crystal, space group, system, theory, remark, atomic volume [Å³/atom], experiment
Y2Ir2Co, Immm, -, TPSS, -, 19.3, -
Sc6AsP2Sb3, "C2/m, #12", (010) in-plane biaxial strain of -0.5%, hybrid DFT (HSE06), -, 21.9, -
Hf2Fe2In, "P4/mbm, #127", -, DFT-PBEsol, -, 16.6, -
Ti8SiC3, "R-3m, #166", -, rMS-RPBEl, -, 15.0, -
PtCo4Pd, "P3m1, #156", -, DFT (r2SCAN), -, 12.5, -
Nb4CoPt3Si4, "Pm, #6", -, MACE-MPA-0 (machine-learned potential), -, 14.8, -
Pd6HfGe4, "P-6m2, #187", -, PET-OMat-S (machine-learned potential), -, 16.3, -
Bi2AsSeCl, "I-4m2, #119", external pressure of 2 GPa, DFT (r2SCAN), -, 26.9, -
Mg3Pt4Al, "I4/mmm, #139", -, DFT-PBEsol, -, 15.0, -
VPb2, P6222, -, HSE12, not the ground state, 25.9, -
HfRh5, Cmmm, +1% biaxial strain in the (001) plane, DFT-PBEsol, -, 14.5, -
Cs2HfO3, "Cmcm, #63", -, r²SCAN+D3(BJ), -, 21.2, -
Ba2CaCu2Tl2O8, I4/mmm, at 4 GPa, SG4, -, 13.9, Ba2CaCu2Tl2O8 (I4/mmm) at ambient pressure: volume = 14.52 Å³/atom (diffraction)
C30H12O4, P-1, -, PET-MAD-S 1.6+D3(BJ) (machine-learned potential), doubtful: the cell isn't fully relaxed, 9.7, "volume = 9.64 Å³/atom (100 K, diffraction)"
SnSi2, "P3m1, #156", -, DFT-PBEsol, -, 24.5, -
ordered Ge1.5Si1.5N4, "R3, #146", (0001) in-plane biaxial strain of +1.5%, DFT-PBEsol, -, 10.7, -